Computed values

formula, symmetry, observed, method, atomic volume [Å³ per atom]
Y4As3, "I-43d, no. 220", -, r²SCAN+D4, 23.5
La2GeH2, "I4/mmm, no. 139", -, HSE06, 19.1
beta-tungsten disilicide, -, WSi2 (I4/mmm): volume = 13.48 Å³/atom (diffraction), PBEsol, 13.3
Zn5Te4Se, "P3m1, no. 156", -, r²SCAN+rVV10, 27.0
Ba3ZnO4, "Pnma, no. 62", -, HSE06, 17.9
BiSbSeBr, "R-3m, no. 166", -, r²SCAN, 34.5
CdCN2 (cadmium cyanamide), "R-3m, no. 166", volume = 13.10 Å³/atom (diffraction), r²SCAN+rVV10, 13.0
BaC6, "P63/mmc, no. 194", -, r²SCAN, 12.2
Mo3Se3I, "R-3, no. 148", -, r²SCAN+rVV10, 22.6
Lu3Sc, "P63/mmc, no. 194", -, PBEsol, 26.5
YFeCo3B, "P6/mmm, no. 191", -, r²SCAN, 12.6
HoBiO3, "R3c, no. 161", -, r²SCAN, 15.7
Ta3AlC, Cmcm, -, r²SCAN, 14.8
Zn3BeTe4, "I-42m, no. 121", -, r²SCAN, 27.0
LiSi2N3, Cmc21, -, r²SCAN+rVV10, 9.6
AgZnInTe3, "Cm, no. 8", -, HSE06, 32.4